With LDA+SOC, we obtain for IrCuK2H6 (No. 164) a lowest zone-centre optic mode frequency (negative when imaginary) of -41.45 1/cm.
Calculations on ZnBeS2 (No. 115) (under biaxial strain of -3% in the (001) plane) with PBEsol yield a calculated energy gap of 2.6 eV.
With LC-ωPBE+SOC, we obtain for Sr4Ti3O10 (I4/mmm) (-0.5% biaxial strain in the (001) plane) a calculated energy gap of 8.7 eV. When Sr4Ti3O10 (I4/mmm) is measured, the band gap is 3.39 eV (film, 49.3 nm, in the basal plane, ellipsometry and reflectivity).
Calculations on In2AgLiSeS3 (No. 1) with PBEsol yield a longitudinal sound velocity vl (polycrystalline) of 3.859 km/s, a transverse sound velocity vt of the polycrystalline aggregate of 1.854 km/s and a Debye temperature ΘD from the average sound velocity of 215.4 K.